First-principles data

Formula, Space group, System, Functional, Remark, Result, experiment
Ta1 Te2, P6₃/mmc, -, r2SCAN+rVV10, -, volume 27.3 Å³/atom, Ta1 Te2 (C2/m): volume = 26.32 Å³/atom (diffraction)
SnPbGe2, R3m, -, r²SCAN, doubtful: it includes the strain energy of another functional's geometry, formation energy 0.15 eV/atom, -
GeZrO4, P-4m2, -, PBE, -, volume 11.1 Å³/atom, GeZrO4 (I41/a): volume = 10.41 Å³/atom (diffraction)
Hf1 Pt4 Zr1, F4̄3m, -, PBEsol, -, density of states within about 0.2 eV of the Fermi level 0.593 states/eV per atom, -
Hf2 Ir1 Si8 Ti5, Pm, +2.4% equibiaxial strain in (010), PBEsol, -, volume 15.3 Å³/atom, -
In6P3As2Sb, P3m1, -0.5% biaxial strain in the (0001) plane, PW91, -, computed band gap 0.00 eV, -
Lu1 O3 Y1, P3m1, [0001] axis strained uniaxially by +2.4%, AM05, -, "energy relative to the unstrained cell 2.999 meV/atom; uniaxial stress, positive in tension 3.260 GPa", -
B2 PdMn, -, +3% equibiaxial strain in (110), LDA, -, "density of states within about 0.4 eV of the Fermi level 0.611 states/eV per atom; largest spin moment on one atom 3.827 μB; energy relative to the unstrained cell 16.50 meV/atom; mean in-plane stress, positive in tension 6.380 GPa", "unstrained PdMn (P4/mmm): ordered moment = 4.4 μB (for Mn, neutron diffraction)"
Al4 S1 Se1 Te2, P3m1, -, vdW-DF-C09, -, electron effective mass 0.60 m_e, -
Ag1 As2 Mn1 Sr1, I4̄m2, -, r²SCAN, -, density of states within about 0.2 eV of the Fermi level 0.257 states/eV per atom; spin polarisation near the Fermi level 73.73 %; largest spin moment on one atom 4.064 μB, -
Hf1 O4 V1, Pmc2₁, [001] axis strained uniaxially by -0.5%, r²SCAN, -, magnetic moment 0.17 μB/atom, -
Mo1 Ni1, R3̄m, -, EAM (force field), -, elastic constant C11 133.1 GPa; elastic constant C12 59.48 GPa; elastic constant C13 49.23 GPa; elastic constant C33 178.7 GPa; elastic constant C44 29.37 GPa, -
Al1 As4 B3, Imm2, at p = 3 GPa, LDA, -, computed band gap 0.00 eV, -
Al1 Bi2 O6 Ru1, Pmm2, -, r²SCAN, doubtful: it includes the strain energy of another functional's geometry, formation energy -1.60 eV/atom, -
N5 Nb4 Ta1, Amm2, -, TPSS, doubtful: it includes the strain energy of another functional's geometry, formation energy -1.23 eV/atom, -
Bi1 Hf2 Na1 O6, P4mm, -, HSE06@PBE, -, computed band gap 4.27 eV, -
CuSe, P4/nmm, -, LDA, -, density of states within about 0.2 eV of the Fermi level 0.672 states/eV per atom; mean Fermi velocity 4.796 10⁵ m/s, -
Mn4 Se1 Te3, P4mm, -, r2SCAN+rVV10, -, magnetic moment 0.00 μB/atom, -
Hf1 Mo1 O7 Sr3, I4mm, -, PBE, -, volume 14.4 Å³/atom, -
PbSi2N4, I-42d, -, SevenNet-0 (machine-learned potential), -, lowest optical phonon at the zone centre (negative if imaginary) 93.81 cm⁻¹, -
hexagonal Rb₃Sb, P6₃/mmc, [11̄00] axis strained uniaxially by -3%, PBEsol, -, lattice constant a 6.171 Å; lattice constant c 11.17 Å; density 3.338 g/cm³; mean distance to the nearest neighbour 3.636 Å; shortest distance from Rb to its first shell of neighbours 3.563 Å; longest distance from Rb to its first shell of neighbours 4.126 Å, "unstrained Rb3Sb (Na3As type, P63/mmc): a = 6.29, c = 11.17 Å; unstrained Rb3Sb (cubic): density = 3.64 g/cm³ (X-ray density)"
half-Heusler ZrNiGe, F-43m, -, PBEsol, -, bulk modulus 152 GPa, -
K1 O6 Sc1 Sn2, Amm2, -, LDA, -, electron effective mass 0.20 m_e, -
C1 N1 Sn2 Zr4, P3̄m1, -, PBEsol, -, density of states within about 0.2 eV of the Fermi level 0.406 states/eV per atom, -
Ge1 S1, R3m, [0001] axis strained uniaxially by +2%, PBEsol, doubtful, longest distance from Ge to its first shell of neighbours 2.866 Å, -
Al1 Ga1 N2, P3m1, -, LAK, -, computed smallest direct gap 3.468 eV, -
Si4 Ta3 Zr1, Pmm2, -, PBE, -, density of states within about 0.2 eV of the Fermi level 0.469 states/eV per atom, -
L10 PdPt, P4/mmm, -, LDA, -, volume 14.5 Å³/atom, -
Al1 Au1 O6 Zr2, Pmm2, at p = 5 GPa, PET-OMat-S (machine-learned potential), -, volume 13.2 Å³/atom, -
Ba1 F4 Sn1, P4/nmm, [110] axis strained uniaxially by +3%, r²SCAN, -, mean electronic relative permittivity 3.006; long-wavelength refractive index (mean over directions) 1.734, -
Al3PAs2, P3m1, on the lattice of Ga3PAs2, PBEsol, -, shear modulus (Hill average) 41.47 GPa; Young's modulus (Hill average) 106.3 GPa; elastic constant C11 145.1 GPa; elastic constant C12 53.89 GPa; elastic constant C13 44.93 GPa, -
Ba1 Ca2 S3, P3̄m1, -, GLLB-SC, -, hole mass (harmonic mean over directions) 0.600 m_e, -